Simulation summary

Compound, Space group, System, Functional, Mean atomic volume [Å³/atom], experiment
Sc2IrPd, "P4/mmm, tetragonal", -, optB88-vdW, 17, -
Cd4Hg3S6Se, R3m, at 2 GPa, HSE06, 25, -
CuAgCoBr4, "I-4, tetragonal", +3% axial strain in the [110] direction, HSE06, 30, -
InGa2PSb2, "P3m1, trigonal", -, r2SCAN, 28, -
BePd2, "I4/mmm, tetragonal", -, r2SCAN, 12, -
silicon dioxide, "P1, triclinic", -, r2SCAN, 17, volume = 14.74 Å³/atom (diffraction)
MgCdZn5O7, "R3m, rhombohedral", -, r2SCAN, 12, -
SrIr2Ge2, "I4/mmm, tetragonal", -, HSE06, 19, -
TiTaMo4, "Cmmm, orthorhombic", -, EAM (force field), 16, -
Ni2Al, "P-62m, hexagonal", -, PBEsol, 11, -
B2NP, "P-4m2, tetragonal", -3% (110) biaxial strain, PBEsol, 8, -
HfSSe, "P3m1, trigonal", -2% (0001) biaxial strain, rVV10, 24, -